Simulation summary

[HSE06 hybrid DFT] Cu2MgSe4Si (Pmn21): hole Fermi surface complexity factor (HSE06) = 1.2, mh* in the lightest direction (HSE06) = 0.36 m₀, mh* in the heaviest direction (HSE06) = 1.67 m₀, HSE06 minimum direct VB1–VB2 splitting near the VBM = 0.10 eV, assured hole Fermi surface complexity factor (HSE06) = 1.2, assured DOS mass md* for holes from HSE06 = 0.82 m₀
[r2SCAN meta-GGA] L10 AgAu (P4/mmm): magnetic moment per atom = 0.00 μB per atom
[r2SCANh] CuK2NbSe4 (Fddd): enthalpy of formation = -1.15 eV per atom
[r2SCAN+rVV10] CaNb2O4 (Pbcm): volume per atom = 12.4 Å3/atom; vs measured: volume 12.55 Å³/atom (diffraction)